ordered Cd0.5Zn0.5Te0.5S0.5 (R3m) by r2SCAN+rVV10 => heat of formation -0.7 eV atom⁻¹
Ca3Pd7Si4 (C2/m) by r²SCAN => atomic volume 17 Å3/atom
columbite-type magnesium metaniobate, compare: mixture by RPBE => GGA-RPBE atomic volume 12.03 Å3/atom, RPBE enthalpy of formation ΔH_f at 0 K -2.571 eV atom⁻¹; vs experiment: volume 11.31 Å³/atom (diffraction), formation enthalpy -2576 kJ/mol (powder, DSC heat of reaction of MgO with Nb2O5)
Se4Tl3V (I-43m) by perturbation theory (r2SCAN) => electronic dielectric constant supplied to AMSET 8.6
Sb5Sm3Ti (10-10) surface (P63/mcm) by PBEsol => E_vac − E_F 3.6 eV
chalcopyrite magnesium germanium diarsenide by r²SCAN => calculated VBM–CBM gap 1.2 eV
ordered Cd0.5Zn0.5SiP2 (I-4) by an optimally tuned hybrid (PBE-based) => tuned percentage of short-range HF exchange 22.7 %, spread of the Wannier function used for tuning 3.07 Å²
PrThCo4 (Pmmm) by r²SCAN => atomic volume 19 Å3/atom
Ba3In2O6 (I4/mmm), temperature: 300, grain: 20, mass of: In, mass: 45.0 by Boltzmann equation in r2SCAN, with In's mass set to 45 => relative coherence contribution to the lattice thermal conductivity at 300 K (BTE, r2SCAN, one element's mass changed) 14.55 %, 4-phonon to total scattering rate ratio τ_4ph⁻¹/τ_tot⁻¹ for heat-carrying modes with one element's mass rescaled (phonon BTE, r2SCAN, 300 K) 17.9 %, Λ_50 at 300 K (phonon BTE, r2SCAN, mass of one element changed) 3.1 nm, κ_L along a at 300 K (BTE, r2SCAN, one element's mass modified) 3.23 W m⁻¹ K⁻¹, κ_L along b at 300 K (r2SCAN, phonon BTE, modified mass for one element) 3.23 W m⁻¹ K⁻¹, κ_ph ∥ c (300 K, phonon BTE, DFT-r2SCAN, modified mass for one element) 1.76 W m⁻¹ K⁻¹
ordered MgGe0.5Si0.5N2 (I-4) by r2SCAN, without spin-orbit coupling, over all directions => conduction-band effective mass 0.38 m_e
Tm2Fe17C3 (R-3m) by r²SCAN => heat of formation -0.1 eV atom⁻¹
ordered Mg0.8Hg0.2S (R3m) by HSE06 => calculated smallest valence-to-conduction band separation at the same k-point 2.28 eV
PbGa2O4 (Ama2), (111) surface by r2SCAN+rVV10 => surface energy per unit area 1.2 J/m²
Cd4TeSeS2 (I-42m) by r²SCAN => net magnetic moment μ 0.0 μ_B/atom
Ba3NaO6Ru (R-3c) by HSE06 => birefringence Δn (λ = 193 nm, HSE06 bands) 0.116, real part of the complex refractive index at 193 nm from HSE06 bands 2.23
Ta2NiAs (P21/m) by r2SCAN+rVV10 => calculated density 13.68 g/cm³, E_compound − E_competing phases 26 meV per atom, cohesive energy E_c 6.64 eV atom⁻¹, total density of states (TDOS) at E_F 0.46 per eV per atom
Ga2Mg2S5 (P-3m1) by r2SCAN+rVV10 => phononic thermal conductivity κ_ph parallel to the crystallographic a axis at 300 K from the BTE at the r2SCAN level 14.17 W m⁻¹ K⁻¹, κ_lat,b (300 K, BTE, r2SCAN) 14.17 W m⁻¹ K⁻¹, phonon thermal conductivity along the c axis at 300 K from r2SCAN Boltzmann transport calculations 1.49 W m⁻¹ K⁻¹, cutoff MFP giving half of the total lattice thermal conductivity at 300 K by the BTE with the r2SCAN meta-GGA 42.7 nm, isotope-pure κ_ph at T = 300 K, averaged over directions (BTE, r2SCAN) 10.20 W m⁻¹ K⁻¹, 4-phonon to total scattering rate ratio for heat-carrying modes (phonon BTE, r2SCAN, 300 K) 7.1 %
Ag4Mg3 (105) surface (I4/mmm) by r²SCAN => E_vac − E_F 4.0 eV
O6Si2Zr (C2/c) by Boltzmann equation in r2SCAN => Wigner coherence term as a fraction of the total lattice thermal conductivity at 300 K (r2SCAN, Boltzmann transport) 3.72 %, κ_ph anisotropy ratio (max/min, 300 K, r2SCAN-BTE) 1.64, r2SCAN phonon thermal conductivity κ_ph in the direction of poorest heat conduction at 300 K 7.43 W m⁻¹ K⁻¹, r2SCAN BTE mode-averaged phonon linewidth normalized by frequency at 300 K 1.19 %, BTE-calculated mean phonon thermal conductivity κ_ph at 300 K using the r²SCAN functional 9.25 W m⁻¹ K⁻¹
Bi3O7V (P-1) by r2SCAN+rVV10 => B_0 45 GPa
ordered Mg0.875Cd0.0625Zn0.0625O (P4/mmm) by r²SCAN => shear modulus μ 119 GPa, modulus of elasticity in tension 289 GPa
trirutile Cr2O6Te, temperature: 300 by Boltzmann equation in the hybrid HSE06 => average phonon linewidth-to-frequency ratio at 300 K from the Boltzmann transport equation with HSE06 0.50 %, off-diagonal fraction κ_OD/κ_L at 300 K from phonon Boltzmann transport at the HSE06 level 1.00 %
CaGa2S4 (calcium gallium sulfide) (R-3m) by HSE06 => calculated smallest valence-to-conduction band separation at the same k-point 1.75 eV, calculated E_g^SOC 1.72 eV; vs experiment: CaGa2S4 (orthorhombic, Fddd): band gap 4.2 eV
YZnSn (P63/mmc), (0001) surface by r2SCAN+rVV10 => E_vac − E_F 2.3 eV
Cu4Mg2V6O21 (P1) by r2SCAN+U (remark: the magnetic order is undecided) => largest atomic magnetic moment 0.73 μB, J_s 0.05 T, energy gain of the FM state over the most stable alternative spin configuration -4 meV per magnetic atom
Fe2Lu (P63/mmc) by r²SCAN => heat of formation 0.0 eV atom⁻¹
NiScSn (Pnma) by phonons alone in r2SCAN, at 300 K => electronic mean free path ℓ at T = 300 K calculated with r²SCAN 6.4 nm
ordered Hg0.5Zn0.5Te (P-4m2) by r2SCAN+rVV10 => calculated density 6.93 g/cm³, E_compound − E_competing phases 11 meV per atom, cohesive energy E_c 2.19 eV atom⁻¹
AgGaSe3Zn (Cm) by r²SCAN => net magnetic moment μ 0.0 μ_B/atom
CsO6Se2Y (Pa-3) by HSE06 => calculated VBM–CBM gap 5.6 eV
Sr2Cd15Sn2 (R-3m), (01-11) surface by r²SCAN => surface energy per unit area 0.6 J/m²
Ti5Al2C3 (R-3m) by r²SCAN => electron-phonon resistivity at 300 K along the direction of highest conductivity 11.27 μΩ cm